Calculated properties

Task: estimate the DFT-PBE result for tetragonal W2Nb [I4/mmm].
Answer: volume 16.7 Å³/atom

Task: estimate the DFT-PBE result for the (11-20) surface of PtSeTe [P3m1] (7.8 Å film).
Answer: work function 5.02 eV

Q: What does DFT (LDA) give for a substitutional cobalt impurity at the iron site in marcasite iron ditelluride [Pnnm] (12.5% Co-doped)?
A: The density of states within about 0.4 eV of the Fermi level is 0.512 states/eV per atom.

Q: What does Stillinger-Weber (force field) give for Zn2Cd2TeSe2S [P2]?
A: The bulk modulus is 62 GPa.

Q: What does PET-MAD-S 1.6 (machine-learned potential) give for monoclinic Ga4Al2In2As5N3 [Pm]?
A: The shear modulus (Hill average) is 46.04 GPa, the Young's modulus (Hill average) is 117.4 GPa, the highest zone-centre vibration of the computed cell is 688.6 cm⁻¹, the energy of mixing from In2Ga6As5N3 and In2Al6As5N3 in the Pm structure is 19.78 meV/atom, the Poisson's ratio (Hill average) is 0.275 and the Vickers hardness (empirical estimate) is 6.952 GPa.

Q: What does DFT-PBEsol give for a (100) slab of orthorhombic MoW [Cmmm] (11.0 Å thick film)?
A: The surface energy is 3.94 J/m2.

Q: What does PET-OMAD-S+D3(BJ) (machine-learned potential) give for monoclinic Hf3S4Se2 [C2/m]?
A: The volume is 21.1 Å³/atom.

Task: estimate the DFT-PBEsol result for N substituting for O (site 2 of 6) in Hf3ZrO8 [Pmm2] (1 in 16).
Answer: lattice constant a 3.572 Å, lattice constant b 7.238 Å, lattice constant c 5.132 Å, mean distance from the doped site to its 2 nearest neighbours 2.078 Å and change in volume per atom 0.647 %

When Sn2Rb2O3 (R-3m) is measured, the volume is 23.07 Å³/atom (diffraction).
Q: What does DFT-PBEsol give for rhombohedral Sn2Rb2O3 [R-3m]?
A: The volume is 23.2 Å³/atom.

Task: estimate the DFT-r2SCAN result for neutral antisite rhodium on the palladium sublattice in trigonal Pd2Rh [P-3m1] (simulation box of 27 atoms).
Answer: mean outward shift of the defect site's first shell of neighbours -0.017 Å and largest shift of a host atom 0.033 Å

Task: estimate the DFT-PBEsol result for the (100) surface of Hf2Zr2AuCu [C2/m] (5.6 Å film).
Answer: work function 3.88 eV

Q: What does PBE+D3(BJ) give for I substituting for Se (next to 3 Hf) in TaHfSe4 [P-6m2] (1 in 16)?
A: The density of states within about 0.4 eV of the Fermi level is 0.536 states/eV per atom.